Calculated properties

Crystal; Space group; System; Theory; Remark; Result; expt.
Sc5NiAg4; -; (110) film, about 9 Å thick (on the ordered crystal's own axes), with Au for the outermost Ag; rev-vdW-DF2; -; work function φ 3.72 eV; -
Hf2Zr3Al; Amm2; -; PET-OMAD-S (machine-learned potential); -; bulk elastic modulus 98 GPa; -
Mg3RhAg2; P-3m1; (10-10) surface, 3.9 Å film; DFT-r2SCAN; doubtful; work function φ 3.32 eV; -
InSnCrF6; P3; -; DFT-HSE06; -; maximum spin magnetic moment on a single atom 2.873 μ_B; -
honeycomb Li2IrO3(0 1 0) slab; -; slab thickness = 8.4 Å; DFT-HSE06; -; calculated minimum direct energy gap 1.242 eV; bulk Li2IrO3 (C2/m): band gap 0.34 eV (optical conductivity onset)
In2Al3P3Sb2; R3m; (11-20) surface, 6.2 Å film; DFT-HSE06; -; valence band maximum below the vacuum level 5.39 eV; -
Ti2Ni2Sn(1 0 0) slab; P42/mnm; slab thickness = 6.7 Å; DFT-PBEsol; -; density of states within about 0.2 eV of the Fermi energy 0.890 states/eV per atom; -
Mg2Sn2GeO8; C2/m; -; DFT-PBEsol; without LO-TO splitting; top zone-centre optical mode 725 1/cm; -